Task: estimate the PET-OMAD-S (machine-learned potential) result for SrCuTeF [P4/nmm, No. 129].
Answer: mean atomic volume 20.0 Å^3/atom

Q: What does r²SCAN give for gallium vanadate (GaVO4) [I-4, No. 82]?
A: The mean atomic volume is 19.5 Å^3/atom.

Q: What does rMS-RPBEl give for hexagonal gallium nitride (-1.2% [11-20] uniaxial strain)?
A: The mean atomic volume is 11.5 Å^3/atom.
In the lab, unstrained GaN (P63mc) shows a volume of 11.52 Å³/atom (diffraction).

Task: estimate the r²SCAN result for Zr4N2TeSe [P-6m2, No. 187].
Answer: mean atomic volume 16.9 Å^3/atom

Task: estimate the r2SCAN+D3(BJ)-ATM result for NbCu2Al [P63/mmc, No. 194].
Answer: mean atomic volume 14.1 Å^3/atom

Task: estimate the GGA-PBEsol result for SrBe2P2 [P-3m1, No. 164].
Answer: mean atomic volume 16.9 Å^3/atom

Task: estimate the GGA-PBEsol result for Hf2Zr3NbN6 [P-62m, No. 189].
Answer: mean atomic volume 11.4 Å^3/atom

Task: estimate the r²SCAN result for RuGa2 [Fddd].
Answer: mean atomic volume 14.0 Å^3/atom

Q: What does r²SCAN give for Cd6S3Se2Te [P31m, No. 157]?
A: The mean atomic volume is 28.0 Å^3/atom.

Q: What does MACE-MPA-0 (machine-learned potential) give for CaInAlTe4 [P4/nbm, No. 125]?
A: The mean atomic volume is 34.4 Å^3/atom.

Task: estimate the PET-OMAD-S (machine-learned potential) result for In3Ga2P4Sb [R3m, No. 160] ((0001) biaxial strain, ε = -0.8%).
Answer: mean atomic volume 24.5 Å^3/atom

Q: What does vdW-DF give for La2ScAg [P4mm, No. 99]?
A: The mean atomic volume is 29.9 Å^3/atom.

Task: estimate the GGA-PBEsol result for HfWTiN3 [P-3m1, No. 164].
Answer: mean atomic volume 10.2 Å^3/atom

Q: What does HSE give for KRhS2 [R-3m, No. 166]?
A: The mean atomic volume is 23.3 Å^3/atom.

Task: estimate the HSE result for Ti5MoSb2 [P-4m2, No. 115].
Answer: mean atomic volume 17.0 Å^3/atom

Task: estimate the TM result for Ta3CN2 [P-62m, No. 189].
Answer: mean atomic volume 11.0 Å^3/atom